When MgSb (P6_3/mmc) is calculated with DFT (r2SCAN), the crystallographic density D_x is 4.67 g/cm3, the decomposition energy (negative if stable) is 207 meV/atom, the cohesion energy is 2.35 eV/atom and the Fermi-level density of states is 0.62 per eV per atom.

When 1T-cobalt ditelluride (treated as non-magnetic) is calculated with r2SCAN+rVV10, the computed band-gap energy is 0.0 eV. In experiments on CoTe2 (Pnnm), the band gap is 0 eV (a metal, no gap).

When Y3InN (Pm-3m) is calculated with DFT-PBEsol, the computed band-gap energy is 0.0 eV.

We ran r2SCAN+rVV10 on Al4Na2O7 (P-31m) and found that its volume is 10 Å3/atom.

We ran HSE06 (with PBE's spin-orbit coupling added) on Bi3O2S2Cl (P4/nmm) (gap: HSE06, wavelength: 589, thickness: 500) and found that its computed band gap indirectness with SOC (E_dir − E_g) is 0.00 eV.

When CrCo2O6 (C2/m) (compare: mixture) is calculated with DFT (LDA), the V_0 (LDA) is 8.84 Å3/atom, the LDA formation energy is -1.606 eV/atom and the maximum local magnetic moment (LDA) is 1.09 μB.

We ran DFT-PBE on AlZnCa2Ge2 (P-6m2) and found that its magnetic moment per atom is 0.0 μB/atom.

We ran r2SCAN+U fit to orders on MnNiTl2O6 (R3) (transition: Curie) and found that its paramagnetic Curie temperature θ_p by total-energy mapping of magnetic orders is 184 K, its width of the magnon spectrum from mapping the energies of magnetic orders onto a spin model is 114 meV and its spin wave stiffness coefficient from exchange constants fitted to spin configurations is 79 meV Å².

We ran r2SCAN with independent particles and G0W0's gap, at 230 nm on thortveitite-type calcium pyroarsenate (C2/m) and found that its birefringence Δn at 230 nm for a photon energy below the direct gap is 0.018 and its n at 230 nm (for ħω < direct E_g) is 1.74.

When Ag4Yb (I4/m) is calculated with DFT-PBE, the crystallographic density D_x is 10.00 g/cm3, the decomposition energy (negative if stable) is 30 meV/atom, the cohesion energy is 2.55 eV/atom and the Fermi-level density of states is 0.66 per eV per atom.

When HfBr (R-3m) is calculated with DFT (r2SCAN), the plasmonic quality factor −ε_1/ε_2 at 633 nm is 0.00, the 633 nm reflectivity is 30 % and the visible light transmittance of a film 10 nm thick is 50 %.

We ran DFT (r2SCAN) on Hg2CdTe2O6 (R3) and found that its crystallographic density D_x is 6.66 g/cm3 and its cohesion energy is 2.99 eV/atom.